DFT results

- intermetallic MnCoZn₄ (P4/mmm), -3% uniaxial strain along [100]: PET-OMat-S (machine-learned potential) volume per atom 13.3 Å^3/atom
- ordered Ba₀.₂₅Sr₀.₂₅Ca₀.₅NiSi (I4mm): HSE06 volume per atom 22.5 Å^3/atom
- CoNi2Ge3 (P4/mmm): PBEsol+SOC total magnetic moment per atom 0.10 μ_B/atom
- barium indium nitride Ba₃InN₃ (P6₃/m): TASK me* 0.36 m_e
- Lu₃GeS₂ (P3̄m1), on the lattice of Sc3GeS2: LDA density of states within about 0.2 eV of the Fermi energy 0.354 states/eV per atom
- BeZn₃S₂Se₂ (Cmm2), -0.5% biaxial strain in the (001) plane: PBEsol volume per atom 19.2 Å^3/atom
- intermetallic Ti₅Al₂ (C2/m): r²SCAN min. optical phonon freq. at Γ (imag. as negative) 163.2 cm^-1
- YAu (P63/mmc): PBEsol (remark: doubtful) mean Fermi speed 4.936 10⁵ m/s
- manganese vanadium oxide Mn₃V₂O₈ (P1̄): PBE0 theoretical bandgap energy 2.76 eV
- intermetallic Hf₃Rh₂Cu (P4/mmm), on the lattice of Hf3Co2Cu: LAK density of states within about 0.2 eV of the Fermi energy 0.718 states/eV per atom
- scandium aluminum nitride Sc₆AlN₇ (Immm), -1.6% biaxial strain in the (001) plane: HSE12s volume per atom 10.6 Å^3/atom
- intermetallic NiCu₄ (I4/m), +2.4% biaxial strain in the (001) plane: EAM (force field) energy relative to the unstrained structure 4.963 meV atom⁻¹, average in-plane stress (σxx + σyy)/2 (tensile > 0) 2.575 GPa
- intermetallic IrRh (R3̄m): r2SCAN+SOC density of states within about 0.4 eV of the Fermi energy 1.127 states/eV per atom
- Rb₂Ca₂SbBi (P4mm), on the lattice of K2Ca2SbBi: r²SCAN min. optical phonon freq. at Γ (imag. as negative) 49.88 cm^-1, average high-frequency dielectric constant 5.737, static refractive index n(0) averaged over directions 2.395
- intermetallic MoAl (Cmcm): HISS density of states within about 0.2 eV of the Fermi energy 0.572 states/eV per atom, mean Fermi speed 4.461 10⁵ m/s
- HfZrCSb (P6₃mc): PET-OMat-S (machine-learned potential) modulus of rigidity (Hill average) 66.06 GPa, isotropic Young's modulus in the Voigt–Reuss–Hill (VRH) scheme 170.8 GPa, c11 207.6 GPa, c12 104.9 GPa, c13 98.29 GPa, c33 217.5 GPa
- francium cadmium chloride FrCdCl₃ (Pm3̄m), +1.5% shear strain between [110] and [001]: SG4 static relative permittivity 11.7
- ordered TiSi₀.₅Ge₁.₅ (P3m1): r²SCAN volume per atom 23.7 Å^3/atom
- W2Cr3Si (Amm2): PBEsol bulk modulus K 271 GPa
- intermetallic Fe₃Al (Fm3̄m): LDA (remark: doubtful: the run may have ended in a false, metastable or unconverged electronic or spin state) maximum spin magnetic moment on a single atom 2.072 μ_B; vs experimental value: ordered moment 1.5 μB (for Fe)
- Zr2In (P63/mmc): vdW-DF-C09 min. optical phonon freq. at Γ (imag. as negative) 62.56 cm^-1
- intermetallic GdNi₄Sn (Cmmm): PBEsol volume per atom 14.9 Å^3/atom
- CaSeO4 (I41/amd): r²SCAN volumetric mass density 3.690 g cm⁻³, average nearest-neighbor distance ⟨dNN⟩ 1.768 Å, lattice constant a 7.219 Å, c 6.323 Å, mean Ca-site bond distance (CN = 8) 2.442 Å; vs experimental value: CaSeO4 (tetragonal, I41/a): density 3.93 g/cm³
- NaAcSbH (P6̄m2): PBEsol theoretical direct band gap 0.581 eV